spinel cadmium indium oxide (Fd$\bar{3}$m, no. 227); SCAN; average volume per atom: 13.8 Å3/atom [measured: volume 13.75 Å³/atom (diffraction)]
CdCl2-type nickelous chloride; r²SCAN+rVV10; average volume per atom: 19.6 Å3/atom [measured: volume 20.31 Å³/atom (diffraction)]
cubic mercury difluoride (Fm$\bar{3}$m, no. 225); optB88-vdW; average volume per atom: 14.7 Å3/atom [measured: volume 14.17 Å³/atom (diffraction)]
monoclinic indium orthoniobate (P2/c, no. 13); PBEsol, at 300 K with vibrations, on the crystal relaxed again in that; average volume per atom: 12.1 Å3/atom [measured: volume 11.96 Å³/atom (diffraction)]
spinel CdSc$_2$S$_4$; HSE06; average volume per atom: 22.3 Å3/atom
sulvanite copper niobium selenide (P$\bar{4}$3m, no. 215); OFR2; average volume per atom: 22.0 Å3/atom
rhombohedral calcium subnitride (R$\bar{3}$m, no. 166); HSEsol; average volume per atom: 23.5 Å3/atom [measured: volume 24.02 Å³/atom (298 K, diffraction)]
orthorhombic Ba$_2$BiInSe$_5$ (Cmc2$_1$, no. 36); r²SCANh; average volume per atom: 31.0 Å3/atom [measured: volume 30.29 Å³/atom (293 K, diffraction)]